Simulation summary

rock-salt PbSe (Fm-3m, No. 225), pressure: 6 GPa by PBEsol -> volume per atom 25.8 A^3/atom; vs experiment: PbSe (Fm-3m) at ambient pressure: volume 28.67 Å³/atom (298 K, diffraction)
GaLiSe2 (I-42d, No. 122) by HSE06 -> volume per atom 23.4 A^3/atom; vs experiment: GaLiSe2 (Pna21): volume 22.98 Å³/atom (diffraction)
InLuZn (P-62m, No. 189) by rMS-RPBEl -> volume per atom 21.2 A^3/atom
Mg2Cd2STe3 (Cm), -2.4% biaxial strain in the (001) plane by PBEsol -> volume per atom 30.3 A^3/atom
YCu2Al3 (P6/mmm) by PET-OMat-S (machine-learned potential) -> volume per atom 16.8 A^3/atom
PdPtW (Cmcm, No. 63), under biaxial strain of +3.6% in the (100) plane by HSE06 -> volume per atom 15.6 A^3/atom
MgSSeZn (R3m, No. 160), pressure: 1.5 GPa by PBEsol -> volume per atom 22.0 A^3/atom
GeMgP2 (P-4m2, No. 115) by r2SCAN -> volume per atom 21.9 A^3/atom
B2NSb (R3m, No. 160) by HSE06 -> volume per atom 11.9 A^3/atom
CPSb2Ta4 (P-3m1, No. 164) by OFR2 -> volume per atom 17.1 A^3/atom
As3Ga5N2 (I-4m2, No. 119) by r2SCAN-L -> volume per atom 17.6 A^3/atom
L12 Rh3Zr by vdW-DF3-opt2 -> volume per atom 15.2 A^3/atom; vs experiment: volume 15.06 Å³/atom (diffraction)
Na3LuO3 (Pm-3m) by OFR2 -> volume per atom 13.6 A^3/atom
Pb2MgSnSe4 (P2/m), +2.25% uniaxial strain along [010] by r2SCAN+rVV10+SOC -> volume per atom 26.4 A^3/atom
Ba4SrTe5 (R-3m) by r2SCAN -> volume per atom 42.7 A^3/atom
Cd4S2Se3Zn (R3m, No. 160), under biaxial strain of -1% in the (0001) plane by PET-OMAD-S (machine-learned potential) -> volume per atom 25.3 A^3/atom
GeS2 (Fdd2, No. 43), +0.8% uniaxial strain parallel to [010] by PET-OMAD-S (machine-learned potential) -> volume per atom 27.7 A^3/atom; vs experiment: unstrained GeS2 (Fdd2): volume 24.82 Å³/atom (diffraction)
InRb2Sr (P4/mmm, No. 123) by rev-vdW-DF2 -> volume per atom 54.2 A^3/atom
Bi2Se2SnTe2 (R3m, No. 160), under biaxial strain of -0.8% in the (0001) plane by vdW-DF-cx -> volume per atom 31.4 A^3/atom
Cu2Sc2STe3 (C2), +1% biaxial strain in the (100) plane by r2SCAN+D3(BJ) -> volume per atom 23.1 A^3/atom
Cu3Ir (I4/mmm, No. 139) by PET-MAD-S 1.6 (machine-learned potential) -> volume per atom 12.3 A^3/atom
Co2SnTi (I4/mmm, No. 139) by PBEsol -> volume per atom 13.5 A^3/atom; vs experiment: Co2SnTi (Fm-3m): volume 13.96 Å³/atom (diffraction)
Cd2Se3TeZn2 (Pm, No. 6) by Stillinger-Weber (force field) -> volume per atom 26.5 A^3/atom
Al5Ir3 (P2/m, No. 10) by rev-vdW-DF2 -> volume per atom 16.0 A^3/atom